Crystal	Symmetry	Functional	Effective isotropic shear modulus μ [GPa]	Young's modulus of a randomly oriented polycrystal [GPa]	Isotropic Poisson's ratio	c11 [GPa]	c12 [GPa]	c13 [GPa]	experiment
rocksalt strontium monotelluride	Fm3̄m, No. 225	DFT (PBEsol)	21.9	54.6	0.246	86.6	10.5	10.5	-
sylvanite AgAuTe₄	-	BLYP	10.4	25.9	0.241	39.6	10.5	15.0	-
Y-124 (Ba₂YCu₄O₈)	Cmmm, No. 65	r2SCAN+D3	52.4	138	0.315	294	81.0	114	-
trigonal trimagnesium dibismuthide	-	DFT (PBE)	14.3	38.0	0.326	59.5	31.6	19.9	shear modulus 13.4 GPa (resonant ultrasound spectroscopy), Young's modulus 36 GPa (by resonant ultrasound spectroscopy)
rhombohedral elemental antimony	R3̄m, No. 166	rev-vdW-DF2	26.5	64.4	0.216	94.1	22.5	22.4	shear modulus 20.4 GPa, Young's modulus 78 GPa (rhombohedral), Poisson's ratio 0.25 (α-As type), C11 99.4 GPa (295 K, quoted from Pace et al.), C12 32.2 GPa (α-As type), C13 29.2 GPa (single crystal, 295 K)
Bi12SiO20	I23	SCAN	34.5	88.9	0.287	136	36.1	36.1	shear modulus 33 GPa, Young's modulus 84 GPa, Poisson's ratio 0.28, C11 129.8 GPa (cubic, single crystal, 298 K), C12 29.7 GPa (cubic, single crystal, 298 K)
pyrite-type platinum diarsenide	-	DFT (PBEsol)	92.1	231	0.253	326	70.9	70.9	-
zirconium dodecaboride (ZrB₁₂)	Fm3̄m, No. 225	r2SCAN0	215	500	0.165	443	152	152	C11 443 GPa (low-temperature measurement), C12 129 GPa (low-temperature measurement)
AlZr₃	Pm3̄m, No. 221	PBE0	61.3	154	0.254	167	72.9	72.9	Young's modulus 135 GPa (L1_2)
rutile-type cobaltous fluoride	-	optB86b-vdW	30.8	84.6	0.373	122	108	90.4	shear modulus 37.71 GPa (rutile, 298 K, Hill average from single-crystal elastic constants, ultrasonic pulse), Poisson's ratio 0.347 (rutile, 298 K, Hill average from single-crystal elastic constants, ultrasonic pulse)
europium orthophosphate (EuPO₄)	P2₁/c, No. 14	DFT (LDA)	62.3	161	0.288	266	66.1	73.8	shear modulus 62 GPa (polycrystal), Young's modulus 158 GPa (monazite)
rock-salt RbBr	Fm-3m	HSEsol	7.20	18.5	0.285	34.5	4.3	4.3	shear modulus 6.5 GPa (298 K, Hill average of single-crystal elastic constants, ultrasonic), Young's modulus 16.71 GPa (NaCl structure, polycrystal, 298 K, Voigt-Reuss-Hill average of single-crystal constants, from single-crystal elastic constants), Poisson's ratio 0.298 (isotropic average of measured elastic constants), C11 31.55 GPa (fcc, single crystal, 300 K, adiabatic, ultrasonic), C12 4.672 GPa (NaCl type, single crystal, 298 K, adiabatic)